[HSE06@PBE] ordered Cd₀.₅Hg₀.₅S (R3m), (11-20)-oriented surface, d_slab = 6.2 Å: calculated E_g = 2.15 eV
[DFT (PBEsol)] tungsten disulfide, V_S[0] in a sheet, 36 atoms per supercell: VBM depth below vacuum = 5.72 eV
[PET-OMat-S (machine-learned potential)] α-diplatinum silicide: volume = 15.7 Å^3/atom; vs experiment: volume 15.49 Å³/atom (diffraction)
[r2SCAN meta-GGA] PtPdSe4 (P2/m), neutral Pd-on-Se antisite (next to 2 Pd and 1 Pt), 24-atom cell, from the pure elements (remark: doubtful: it includes the strain energy of another functional's geometry): defect formation energy = 0.71 eV
[DFT (PBEsol)] Pb₂P₂S₇ (C2), (001)-oriented surface, d_slab = 7.3 Å: surface energy per unit area = 0.14 J/m^2
[DFT-LDA] germanium diselenide (Pa-3), (110)-oriented surface, d_slab = 9.6 Å: CBM depth below vacuum = 4.26 eV
[MACE-MPA-0 (machine-learned potential)] InGaAl2O6 (Cm), neutral Al vacancy (6-fold site), 30-atom cell, from the pure elements: defect formation energy = 11.77 eV
[DFT (PBEsol)] hübnerite (manganese tungstate), (001)-oriented surface, d_slab = 7.5 Å: magnetic moment = 0.83 μB/atom
[DFT (PBE)] ordered Ge₁.₅Si₁.₅N₄ (Imm2), Ge_Si[0] (6-fold site), 28 atoms per supercell: mean outward displacement of first-shell atoms from the defect site = 0.068 Å, maximum displacement of a host atom from its unrelaxed position = 0.083 Å
[r2SCAN meta-GGA] A15 SnZr₃, Ge_Sn, doped with 12.5% germanium: lattice constant a = 5.616 Å, ⟨d_NN⟩ (dopant site, 12-fold coordination) = 3.076 Å, volume change per atom = -1.105 %
[HSE06@PBE] antimony trisulfide (R-3m): calculated E_g^dir = 0.562 eV; vs experiment: Sb2S3 (Pnma): smallest direct gap 1.72 eV (single crystal, direct, optical absorption)
[r²SCAN+rVV10] PbSnSTe (R3m), (11-20) surface, 4.3 Å film (remark: doubtful: it includes the strain energy of another functional's geometry): surface energy per unit area = 0.28 J/m^2
[DFT (PBEsol)] rhombohedral germanium selenide, V_Se[0], 32-atom host supercell, Se-rich regime: defect formation energy = 2.17 eV
[revPBE+SOC] Al₃Cu₃AgPt₅ (P2/m), Au_Pt (next to 2 Ag, 4 Al, 4 Cu and 2 Pt), doped with 20% gold: near-Fermi-level density of states (DOS, window half-width ≈ 0.4 eV) = 0.286 states/eV per atom
[DFT-LDA] ZrN (I4/mmm), under -0.75% of biaxial strain in the (001) plane: near-Fermi-level density of states (DOS, window half-width ≈ 0.4 eV) = 0.311 states/eV per atom
[DFT (PBE)] mercury telluride (F-43m), (110)-oriented surface, d_slab = 4.7 Å: surface energy per unit area = 0.08 J/m^2